First-principles data

ZrSi$_2$O$_6$ (space group C2/c, monoclinic)
functional: r2SCAN meta-GGA
static relative permittivity: 7

Ge3Sb2O9 (space group P63/m)
functional: r2SCAN+rVV10
static relative permittivity: 8

HfZr3O8 (space group I-42m)
functional: r2SCAN meta-GGA
static relative permittivity: 64

ordered Mg$_{0.5}$Cd$_{0.5}$Te (space group P-4m2, tetragonal)
functional: r2SCAN+rVV10
static relative permittivity: 9

Sc$_6$Ba$_5$O$_{14}$ (space group Cmc2$_1$, orthorhombic)
functional: r2SCAN meta-GGA
static relative permittivity: 13

aeschynite-type calcium metatantalate
functional: HSE06 hybrid DFT
static relative permittivity: 41
expt.: CaTa2O6 (phase not stated): static permittivity = 21.2 (ceramic, sintered at 1600 C)

BaNd2NiO5 (space group Immm, orthorhombic)
functional: r2SCAN, with HSE06's ε∞
static relative permittivity: 35

lanthanum calcium oxyborate (space group Cm, monoclinic)
functional: r2SCAN meta-GGA
static relative permittivity: 12
expt.: static permittivity = 9.87 (along a, free permittivity ε11)

Be15FeO16 (space group Cm)
functional: r2SCAN, with HSE06's ε∞
static relative permittivity: 8

In6WO12 (space group R-3)
functional: HSE06 hybrid DFT
static relative permittivity: 41

La$_2$Sr$_2$O$_5$ (space group Cmce, orthorhombic)
functional: r2SCAN meta-GGA
static relative permittivity: 30

CrLa$_2$O$_6$ (space group C2/c, monoclinic)
functional: HSE06 hybrid DFT
static relative permittivity: 18